First-principles data

cubic Ag12In3Sn (space group No. 229)
functional: r²SCAN
N(E) within ~0.4 eV of EF: 0.305 states/eV per atom

tetragonal NiCo3Al4 (space group No. 123)
functional: WC
N(E) within ~0.2 eV of EF: 0.597 states/eV per atom

tetragonal Fe3Rh2 (space group No. 123)
functional: HSE06
magnetization M: 2.4 μB/atom
experimental value: Fe0.6Rh0.4 (alloy): saturation moment per atom = 2.26 μB (0 K)

tetragonal Ca2CuGa3Al4 (space group No. 115)
functional: r2SCAN+rVV10
theoretical energy gap: 0.0 eV

trigonal MnSe (manganese selenide) (space group No. 164), ε_biax = +2% in the (0001) plane, all other strains zero
functional: r2SCAN+rVV10
strong-absorption onset (α = 10 μm⁻¹): 2.526 eV
reflectivity at 589 nm: 24.81 %
index of refraction at 589 nm: 2.980
extinction coefficient at 589 nm: 0.115
index of refraction at 193 nm: 2.299
extinction coefficient at 193 nm: 1.665
experimental value: unstrained MnSe (cubic, Fm-3m): refractive index = 2.697

orthorhombic In4BPAs4 (space group No. 44)
functional: vdW-DF2
formation energy: 0.0 eV atom⁻¹

Co2Pt2Fe (space group Imm2)
functional: PBEsol
N(E) within ~0.2 eV of EF: 0.893 states/eV per atom
spin polarisation in the vicinity of the Fermi level: -45.47 %
maximum atom-resolved spin moment: 2.754 μ_B

KNiO6I (space group P312), +1.2% uniaxial strain along [0001]
functional: HSE06
theoretical energy gap: 3.3 eV

tetragonal HfNbO4 (space group No. 119)
functional: SevenNet-0 (machine-learned potential)
remark: without LO-TO splitting
highest phonon wavenumber at q = 0 (without LO–TO splitting): 462 cm^-1

trigonal W4CoRhAl6 (space group No. 164)
functional: MVS
N(E) within ~0.4 eV of EF: 0.401 states/eV per atom

LiMgCoPb (space group F-43m), on the lattice of LiMgPtPb
functional: LDA
theoretical energy gap: 0.0 eV

tetragonal MgSb2O6 (magnesium antimonate) (space group No. 113)
functional: LDA
theoretical energy gap: 0.3 eV
experimental value: MgSb2O6 (P42/mnm): optical gap = 4.3 eV (powder, optical)

tetragonal Pt2CoNiAl4 (space group No. 99)
functional: r²SCAN
formation energy: -0.8 eV atom⁻¹

trigonal ordered Cd0.125Mg0.875S0.75Se0.25 (space group No. 156)
functional: optB88-vdW
remark: doubtful: it includes the strain energy of another functional's geometry
formation energy: -1.5 eV atom⁻¹

hcp ruthenium (space group No. 194), (0001)-plane biaxial strain: +0.8%
functional: EAM (force field)
volume per atom: 14 Å^3/atom
experimental value: unstrained Ru (P63/mmc): volume = 13.57 Å³/atom (diffraction)

tetragonal Mg3NbAu4 (space group No. 123), (001)-plane biaxial strain: +2%
functional: PBEsol+DMFT
maximum PM-phase persistent d-shell moment: 0.260 μ_B
max. instantaneous d moment: 1.822 μ_B
quasiparticle mass enhancement: 1.101

Co4Ni5 (space group I4/mmm)
functional: PBEsol
magnetization M: 1.1 μB/atom

triclinic C4N5Se3 (space group No. 2), ε_biax = +2% in the (001) plane, all other strains zero
functional: r2SCAN+D3(BJ)
energy difference ΔE with respect to the unstrained lattice: 1.754 meV/atom
average in-plane normal stress (+ tensile, − compressive): 0.850 GPa

orthorhombic TaMo3Ni2Co2 (space group No. 42)
functional: PET-OMat-S (machine-learned potential)
volume per atom: 13 Å^3/atom

rhombohedral Fe3In2 (space group No. 166)
functional: MACE-MPA-0 (machine-learned potential)
elastic stiffness c44: 25.46 GPa
Poisson's ratio νH in the Hill approximation: 0.348
longitudinal sound velocity vl (polycrystalline): 3.891 km s⁻¹
isotropic aggregate VS: 1.881 km s⁻¹
elastic Debye temperature θD: 247.9 K

TaNb9 (space group P4/mmm)
functional: MS-B86bl
N(E) within ~0.2 eV of EF: 1.587 states/eV per atom

tetragonal Ba2Pb4HfO8 (space group No. 139)
functional: LDA
theoretical energy gap: 1.0 eV

L12 niobium trialuminide
functional: r²SCAN
volume per atom: 16 Å^3/atom

trigonal GaB2NSb2 (space group No. 156)
functional: PBEsol
volume per atom: 16 Å^3/atom

Sc3InN2 (space group P63/mmc)
functional: PBEsol
volume per atom: 15 Å^3/atom

S8O (space group Pca21), at 8 GPa
functional: DD-r2SCANH
theoretical energy gap: 2.8 eV

tetragonal Hf4NbN4 (space group No. 87)
functional: r2SCAN-L
N(E) within ~0.2 eV of EF: 0.317 states/eV per atom

tetragonal MgMnRu4Ga2 (space group No. 123), at a pressure of 7.5 GPa
functional: PBEsol+DMFT
maximum PM-phase persistent d-shell moment: 2.688 μ_B
max. instantaneous d moment: 3.044 μ_B

SrBi2S4 (space group R-3m)
functional: r2SCAN+D3(BJ)
bulk modulus B: 38 GPa

TaPd (space group P4/nmm), +1% uniaxial strain along [100]
functional: MS-PBEl
N(E) within ~0.2 eV of EF: 0.508 states/eV per atom
mean magnitude of the group velocity on the Fermi surface: 4.741 10⁵ m/s
energy difference ΔE with respect to the unstrained lattice: 0.587 meV/atom
stress along the uniaxial loading direction (positive for tension): 1.105 GPa

Sn3SeTe2 (space group P-3m1)
functional: r²SCAN
lowest zone-center optical phonon frequency (negative if imaginary): -61.28 cm^-1

monoclinic PbCdSn4S6 (space group No. 10)
functional: optPBE-vdW
volume per atom: 25 Å^3/atom